crystal	space group	system	functional	remark	result	measured
Dy₂IrAu	Fm3̄m	-	DFT-r2SCAN	-	ρ 14.02 g/cm³; formation energy ΔEcp relative to the most competing phases 37 meV atom⁻¹; N(EF) 0.50 per eV per atom	-
KBeP₃O₉	P2₁2₁2₁	-	DFT-HSE06	-	calculated min. direct gap 7.65 eV	-
In₄Te₂S	Pnnm	temperature: 600, bands: hse06, carriers: holes, doping: 19	perturbation theory (r²SCAN)	-	ε_inf specified in the AMSET settings 15.0	-
BiNiO₃	P2₁/c	-	DFT-r2SCAN	-	compression modulus 137 GPa	-
RbBa₂TiO₄F	I4/mcm	-	DFT-HSE06	-	calculated electronic band gap 5.27 eV	-
Gd₃PS₃	Pm3̄m	temperature: 300	DFT-r2SCAN	-	four-phonon contribution to the total scattering rate of heat-carrying phonons at room temperature (BTE, r2SCAN) 8.4 %; cutoff MFP giving half of the total lattice thermal conductivity at room temperature by the BTE with the r2SCAN meta-GGA 70.2 nm	-
Sc₅SiS₄	I4/m	spin-orbit: if heavy	DFT-r2SCAN	-	minimum over directions of the phonon-limited resistivity ρ at room temperature (r2SCAN, with SOC correction if any) 19.28 micro-ohm cm; resistivity anisotropy ρ_max/ρ_min (r2SCAN, with any spin-orbit correction) 1.23; electron-phonon resistivity at 77 K in the Ziman approximation 2.38 micro-ohm cm; (1/ρ)(dρ/dT) of the phonon-limited resistivity at room temperature in r2SCAN with any SOC correction 0.386 % per K; electron Drude lifetime τD at room temperature from r2SCAN, with spin–orbit correction if any 9.7 fs; ωp (r2SCAN + SOC correction, if any) 4.79 eV	-
HgAl2SiSb4	I-42m	-	r²SCAN, at 300 K with vibrations	-	vibrationally corrected r²SCAN volume at room temperature 29.99 Å³/atom	-
L21 DyCu₂In	-	compare: mixture	DFT-PBEsol	4f levels left out	GGA-PBEsol atomic volume 17.33 Å³/atom; energy of formation ΔEf (GGA-PBEsol) -0.353 eV/atom	volume = 17.91 Å³/atom (diffraction)
Y2SeS2	P-3m1	carriers: holes	PBEsol, with HSE06's band energies	-	hole mobility μh along the most favorable axis, calculated with full matrix elements 80 cm²/(V s); μh ⊥ c (tetragonal, trigonal or hexagonal) 58 cm²/(V s); mobility of holes in the c direction for tetragonal, trigonal or hexagonal symmetry 80 cm²/(V s); product of the hole mobility and the 3/2 power of the relative DOS effective mass 17 cm²/(V s); hole transport relaxation time τh 16 fs; p-type Seebeck coefficient magnitude predicted by that model for 10¹⁸ carriers/cm³ 340 μV K⁻¹	-
ScTiN₂	P4/nmm	-	r²SCAN+rVV10	-	lowest plasma energy ħω_p over all polarisations 1.95 eV; plasma frequency anisotropy ωp,mid/ωp,max along the principal axes 1; solar absorptance αs (flat surface) 47 %; daylight transmittance at a film thickness of 10 nm 68 %; plasmonic FOM (−Re ε/Im ε) at 633 nm 0.00; reflectivity R(λ = 633 nm) 21 %	-
Sc₂Mo₇C₉	P6̄m2	-	DFT-r2SCAN	-	ρ 7.54 g/cm³; formation energy ΔEcp relative to the most competing phases 18 meV atom⁻¹; energy of cohesion 6.72 eV/atom; N(EF) 0.39 per eV per atom	-
MoTeSe	P3̄m1	temperature: 900, bands: hse06, carriers: electrons, doping: 19	strained cells' stresses (r²SCAN+rVV10)	-	AMSET input longitudinal modulus 87 GPa	-
Na₂InHf₂N₄F	R3̄m	-	DFT-HSE06	-	magnetic moment per atom 0.00 μB per atom	-
MgCd₂Sb₆	F222	-	r²SCAN+rVV10	-	mean atomic volume 31.2 Å³/atom	-
La3YW4B16	Pm	temperature: 300	DFT-HSE06	-	BTE-predicted c-direction phonon thermal conductivity κph at room temperature in HSE06 25.33 W/(m·K)	-
V6PtBe	Pm-3	-	DFT-r2SCAN	-	modulus of rigidity (G) 100 GPa; Young's modulus 255 GPa	-
Mg₂Cd₂InAsSe₄	R3m	-	DFT-r2SCAN	-	mean atomic volume 27.8 Å³/atom	-
Ag₄ZnP₁₂	P2₁/c	-	DFT-r2SCAN	-	ρ 4.51 g/cm³; formation energy ΔEcp relative to the most competing phases 26 meV atom⁻¹; energy of cohesion 3.23 eV/atom	-
AlSn2Ge2	I-4	-	r²SCAN+rVV10	-	ρ 4.91 g/cm³; formation energy ΔEcp relative to the most competing phases 122 meV atom⁻¹; energy of cohesion 3.64 eV/atom; N(EF) 0.42 per eV per atom	-
delafossite AgAlO2	R-3m	temperature: 300, carriers: electrons, doping: 19	strained cells' stresses (r²SCAN+rVV10)	-	AMSET input longitudinal modulus 265 GPa	-
Li₆SrBi₂Te	R3m	temperature: 600, bands: hse06, carriers: electrons, doping: 19	perturbation theory (r²SCAN)	-	ε_inf specified in the AMSET settings 8.5	-
GaP	P42/mnm	-	DFT-r2SCAN	-	modulus of rigidity (G) 40 GPa; Young's modulus 104 GPa	GaP (F-43m): shear modulus = 56.5 GPa, Young's modulus = 139 GPa (polycrystal, 298 K)
GeO(SeO3)	Pnma	-	r²SCAN+D4	-	compression modulus 118 GPa	-
Ba₂La₂Nd₂Mg₃HfTa₂O₁₈	P2₁/c	-	DFT-HSE06	4f levels left out	calculated electronic band gap 5.74 eV	-
HgCdTe₂	P4̄m2	-	r²SCAN+rVV10	-	mean atomic volume 34.7 Å³/atom	-
FrNb₃O₈	P2₁/m	(100)-oriented surface	DFT-r2SCAN	-	surface energy γ 0.12 J/m²	-
AcInBiSb	P2₁/m	-	DFT-r2SCAN	-	magnetic moment per atom 0.00 μB per atom	-
Ti₅Ge₂N₈	Cmmm	-	DFT-r2SCAN	-	plasma frequency anisotropy ωp,mid/ωp,max along the principal axes 0.82; solar absorptance αs (flat surface) 56 %; daylight transmittance at a film thickness of 10 nm 50 %; plasmonic FOM (−Re ε/Im ε) at 800 nm 0.00; reflectivity R(λ = 800 nm) 52 %; reflectivity difference ΔR between polarisations at λ = 800 nm 22 points	-
ScTaB₄	Pbam	(211)-oriented surface	DFT-r2SCAN	-	electron work function 4.21 eV	-
Ba3SiTe4Br2	Cmc21	-	DFT-r2SCAN	-	ρ 4.51 g/cm³; formation energy ΔEcp relative to the most competing phases 19 meV atom⁻¹; energy of cohesion 3.90 eV/atom	-
MgNb₂O₆	R3	-	DFT-r2SCAN	-	compression modulus 120 GPa	-